Calculated properties

Cu2Sb-type Fe2As, under biaxial strain of -0.75% in the (001) plane / PET-OMat-S (machine-learned potential) / V/N 13 Å³/atom [measured: unstrained Fe2As (P4/nmm): volume 13.10 Å³/atom (diffraction)]
VS2 (space group P-3m1, no. 164) / PBE+D3(BJ) / V/N 16 Å³/atom
Pb3HfNb2O9 (space group Cmmm, no. 65), under biaxial strain of -3% in the (001) plane / MACE-MPA-0 (machine-learned potential) / V/N 14 Å³/atom
Chevrel-phase LiMo6Se8, under biaxial strain of -4.5% in the (0001) plane / GGA-PBEsol / V/N 19 Å³/atom
perovskite RbMnF3 (space group Pm-3m, no. 221) / r²SCAN / V/N 15 Å³/atom
NbMoGe2Si2 (space group Pm, no. 6), under biaxial strain of +1.5% in the (001) plane / PET-OMat-S (machine-learned potential) / V/N 16 Å³/atom
RbCl (space group Pm-3m, no. 221), under biaxial strain of +1% in the (111) plane / SevenNet-0+D3(BJ) (machine-learned potential) / V/N 31 Å³/atom [measured: unstrained RbCl (Fm-3m): volume 35.60 Å³/atom (diffraction)]
LiI (space group P63mc), +2.4% biaxial strain in the (0001) plane / PET-OMat-S (machine-learned potential) / V/N 34 Å³/atom [measured: unstrained LiI (Fm-3m): volume 27.00 Å³/atom (diffraction)]
bcc Au / EAM (force field) / V/N 17 Å³/atom [measured: Au (Fm-3m): volume 16.88 Å³/atom (293 K, diffraction)]
YTaO4 (space group P-4m2, no. 115) / MACE-MPA-0+D3(BJ) (machine-learned potential) / V/N 11 Å³/atom [measured: YTaO4 (P2/c): volume 12.25 Å³/atom (diffraction)]
WPb2 (space group P6222, no. 180), pressure: 0.5 GPa / GGA-PBE / V/N 23 Å³/atom
Cd7Sb (space group P4/mmm, no. 123) / MACE-MPA-0 (machine-learned potential) / V/N 24 Å³/atom
HfTa2WC4 (space group R3m, no. 160), under biaxial strain of -1% in the (0001) plane / GGA-PBEsol / V/N 11 Å³/atom
Ti2SiO6 (space group C2) / GGA-PBEsol / V/N 17 Å³/atom
HfZr2GeO8 (space group Pmm2) / SevenNet-l3i5 (machine-learned potential) / V/N 11 Å³/atom
Ta2TiVC4 (space group Pmmm), +0.8% biaxial strain in the (010) plane / GGA-PBEsol / V/N 10 Å³/atom
B5NP4 (space group Cm, no. 8), -3% [010] uniaxial strain / GFN1-xTB (tight binding) / V/N 10 Å³/atom
skutterudite IrAs3 / r²SCAN / V/N 19 Å³/atom [measured: volume 18.97 Å³/atom (diffraction)]
PtAsCu6 (space group Fm-3m, no. 225) / r²SCAN / V/N 13 Å³/atom
ordered Hg0.5Zn0.5S (space group P3m1, no. 156), -3% [11-20] uniaxial strain / GGA-PBEsol / V/N 22 Å³/atom
GaAl2As3 (space group P3m1), +1.5% biaxial strain in the (0001) plane / GGA-PBEsol / V/N 23 Å³/atom
SrCaPbTiO6 (space group I-4, no. 82), under biaxial strain of -1.5% in the (001) plane / GGA-PBEsol / V/N 13 Å³/atom
TiCu (space group P-6m2, no. 187) / GGA-PBEsol / V/N 14 Å³/atom [measured: TiCu (P4/mmm): volume 14.08 Å³/atom (diffraction)]
InGa2P2As (space group P3m1) / GFN1-xTB (tight binding) / V/N 24 Å³/atom